Benchmark for Mo3P (I-42m)

Density. Calculations give 9.306 g/cm³ with DFT-PBEsol, 9.21 g/cm³ with r2SCAN+rVV10, 9.16 g/cm³ with DFT (r2SCAN) and 9.05 g/cm³ with DFT-PBE. Experiment gives 9.07 g/cm³ (tetragonal) and 9.14 g/cm³ (tetragonal).

Lattice constant c. Calculations give 4.844 Å with DFT-PBE, 4.821 Å with DFT (r2SCAN) and 4.8 Å with DFT-PBEsol. Measurements give 4.826 Å (tetragonal alpha-V3S type, 300 K, powder XRD) and 4.827 Å (α-V3S type).

Lattice constant a. Calculations give 9.833 Å with DFT-PBE, 9.804 Å with DFT (r2SCAN) and 9.737 Å with DFT-PBEsol. Experiment gives 9.791 Å (tetragonal alpha-V3S type, 300 K, powder XRD).